WC+SOC predicts that rock-salt LaTe has a mean density of states in a window of roughly ±0.2 eV centred on EF of 0.692 states/eV per atom and a Fermi velocity averaged over the Fermi surface of 6.296 10⁵ m/s. WC gives MgCdTe2 [P3m1] (-0.75% biaxial strain in the (0001) plane) an average electron effective mass of 0.11 m₀. HSE06@PBE gives GeSi2 [Imm2] (biaxially strained by +1.6% in the (001) plane, cell otherwise fixed) a calculated minimum direct band gap of 1.642 eV. DFT-PBEsol predicts that Ba2O9SrTi3 [Amm2] (-1.5% (001) biaxial strain) (remark: doubtful) has a harmonic mean of the directional hole effective masses of 1.262 m₀. DFT-PBEsol predicts that InAlO3 [R32] (-4.5% biaxial strain in the (0001) plane, other dimensions held) has an E(ε) − E(0) of 79.82 meV atom⁻¹ and an average in-plane stress (tensile positive) of -29.20 GPa. HSE06@PBE predicts that ordered CsPbCl1.5Br1.5 [P4mm] (at a pressure of 2 GPa) has a calculated minimum direct band gap of 2.615 eV. Measurements on CsPbCl1.5Br1.5 (alloy, Pnma) at ambient pressure find a band gap of 2.72 eV. DFT-PBE predicts that PbTe2Zn [R-3m] has a Debye temperature from elastic constants of 163.3 K. DFT-PBEsol gives Cd2ZnS2Se [P3m1] an a of 4.053 Å, a unit cell dimension c of 20.21 Å, a density of 5.005 g cm⁻³, a mean nearest-neighbour distance of 2.469 Å, a minimum first-shell distance around S of 2.424 Å and a maximum distance from S to its first-shell neighbors of 2.526 Å.